DFT results

Sc2AlN3 in P-3m1, No. 164, -0.8% [0001] uniaxial strain by r2SCAN meta-GGA → energy relative to the unstrained cell 1.072 meV/atom, uniaxial stress, positive in tension -3.798 GPa
B5NP4 in R3m, No. 160 by MACE-MPA-0 (machine-learned potential) → volume 10.5 Å³ per atom
SnBiSbSe4, sheet by DFT-LDA → ionization potential 5.78 eV
IrRh in P4/mmm, No. 123 by DFT (PBE) → density of states within about 0.4 eV of the Fermi level 1.220 states/eV per atom, energy relative to the Pmmm order 0.952 meV/atom
wurtzite SiGe by r2SCAN meta-GGA → density 3.926 g/cm³, mean distance to the nearest neighbour 2.396 Å, lattice constant a 3.905 Å, lattice constant c 6.453 Å, shortest distance from Si to another atom 2.396 Å
HfMoN2 in P-6m2, No. 187 by PET-OMat-S (machine-learned potential) → bulk modulus 286 GPa
HfZrSiGe in Pm, No. 6, (001) biaxial strain, ε∥ = +2%, ε⊥ = 0 by DFT-LDA → density of states within about 0.2 eV of the Fermi level 0.328 states/eV per atom
In2GaP3 in Imm2, No. 44, uniaxial strain ∥ [001]: -2.4%, transverse dimensions constant by DFT (PBEsol) (remark: without LO-TO splitting) → highest zone-center phonon frequency 372 cm⁻¹
cadmium monosulfide in P63mc, No. 186, under an applied pressure of 0.5 GPa by RPBE → volume 26.9 Å³ per atom [lab value: CdS (F-43m) at ambient pressure: volume = 24.81 Å³/atom (diffraction)]
InY2AlN4 in P-4m2, No. 115 by WC (remark: doubtful: the gap is so narrow that the bands may be crossed or inverted) → calculated smallest direct gap 0.794 eV
cobalt monoaluminide in Pm-3m, No. 221, in the IrAl lattice by DFT (PBEsol) → bulk modulus 83 GPa [lab value: unstrained CoAl (Pm-3m): bulk modulus = 162 GPa]
Pd5In3 in Pbam by PW91 → calculated band gap 0.00 eV
Na2Si2O5 in Ccc2, +1% biaxial strain in the (001) plane by HSE06@PBE → calculated band gap 6.23 eV
CdSi2 in R-3m by DFT-LDA → density of states within about 0.2 eV of the Fermi level 0.297 states/eV per atom
Cu3Au-type AuAg3 by r2SCAN meta-GGA (remark: doubtful) → mean Fermi velocity 11.34 10⁵ m/s
ZrNb2CN2 in I4/mmm, -1.5% biaxial strain in the (110) plane by DFT (PBEsol) → strain normal to the (110) plane 0.570 %
TaVN2 in Imm2, No. 44 by DFT (PBE) → longest distance from V to its first shell of neighbours 2.217 Å
orthorhombic yttrium orthochromite, -2% (100) biaxial strain by DFT (PBE) (remark: not the ground state; doubtful) → mean electron effective mass 2.53 electron masses
Sr2TiSnO6 in Fm-3m, No. 225, in the Ba2TiSnO6 lattice by DFT (PBE) → Poisson's ratio (Hill average) 0.234, longitudinal speed of sound in a polycrystal 6.535 km/s, transverse speed of sound in a polycrystal 3.853 km/s, elastic Debye temperature 530.4 K
B1 lithium chloride by PBE0@PBE → calculated band gap 8.56 eV [lab value: band gap = 9.4 eV (NaCl structure)]
Ti3CN2 in C2/m, No. 12 by r2SCAN meta-GGA → density of states within about 0.4 eV of the Fermi level 0.343 states/eV per atom
NiFe in P4mm, -1% biaxial strain in the (001) plane by DFT (PBEsol) → density of states within about 0.2 eV of the Fermi level 0.754 states/eV per atom, spin polarisation near the Fermi level -45.75 %, largest spin moment on one atom 2.667 μB [lab value: unstrained Fe0.5Ni0.5 (alloy, Fm-3m): ordered moment = 2.54 μB (single crystal, for Fe, 300 K, disordered, neutron scattering)]
silver hydrogen difluoride in R-3m, No. 166 by r2SCAN meta-GGA → calculated smallest direct gap 1.969 eV
ScCu2GaO4 in P-3m1, -1.5% biaxial strain in the (0001) plane by HSE06 hybrid DFT → calculated band gap 2.45 eV
CaF2 in Fm-3m, -1% biaxial strain in the (111) plane by DFT-LDA → volume 12.5 Å³ per atom [lab value: unstrained CaF2 (Fm-3m): volume = 13.58 Å³/atom (diffraction)]
WMoS3Se in Cm, No. 8, +3% (100) biaxial strain by DFT-LDA → calculated band gap 0.22 eV
mercury(II) selenide in P3221, No. 154 by PET-OMat-S+D3(BJ) (machine-learned potential) → volume 25.9 Å³ per atom [lab value: HgSe (F-43m): volume = 27.98 Å³/atom (diffraction)]
KScHf2O6 in Amm2, No. 38, under an applied pressure of 10 GPa by GLLB-SC → mean electron effective mass 2.26 electron masses
Ta3VO10 in Amm2, No. 38, +0.75% (100) biaxial strain by PET-MAD-S 1.6 (machine-learned potential) → volume 16.5 Å³ per atom
In3Ga2AlP6 in P3m1 by GFN1-xTB (tight binding) → volume 24.0 Å³ per atom
W5Ge3 in P63/mcm, No. 193, -1% (10-10) biaxial strain by DFT (PBE) → density of states within about 0.4 eV of the Fermi level 0.675 states/eV per atom
Bi2ScAlO6 in P4/mmm, No. 123 by DFT (PBE) (remark: doubtful) → hole mass (harmonic mean over directions) 1.410 m_e